First-principles data

| compound | space group | system | functional | volume [Å³ per atom] | experimental value |
|---|---|---|---|---|---|
| Sr<sub>3</sub>Mg<sub>2</sub>P<sub>4</sub> | C2/m, monoclinic | +1% biaxial strain in the (100) plane | DFT-PBEsol | 24.2 | - |
| Sr<sub>3</sub>MnN<sub>3</sub> | Cmcm, orthorhombic | - | MACE-MPA-0 (machine-learned potential) | 18.1 | - |
| Sn3Pb3Se5Te | P3m1 | - | SevenNet-l3i5 (machine-learned potential) | 29.7 | - |
| LuAuSi | P-6m2 | - | DFT (r2SCAN) | 19.1 | volume 18.79 Å³/atom (diffraction) |
| AgGaTe2 | P-4m2 | - | DFT (r2SCAN) | 30.7 | AgGaTe2 (I-42d): volume 29.51 Å³/atom (diffraction) |
| Au2Cu3 | C2/m | - | PET-OMAD-S (machine-learned potential) | 13.7 | - |
| CePt<sub>4</sub>In | F-43m, cubic | +1% biaxial strain in the (001) plane | DFT-PBEsol | 18.2 | - |
| CrNb<sub>4</sub> | C2/m, monoclinic | - | hybrid DFT (HSE06) | 16.6 | - |
| MnZnS<sub>2</sub> | P3m1, trigonal | spins alternating (10-10) planes | DFT-PBEsol | 19.5 | - |
| Zn<sub>4</sub>InPbSi<sub>2</sub>As<sub>8</sub> | Amm2, orthorhombic | -1% uniaxial strain along [010] | DFT (r2SCAN) | 23.4 | - |
| Fe<sub>3</sub>Cu | Cmcm, orthorhombic | - | r2SCAN+rVV10 | 11.7 | - |
| Li<sub>4</sub>SnS<sub>4</sub> | I-42m, tetragonal | - | PET-OMAD-S (machine-learned potential) | 20.9 | - |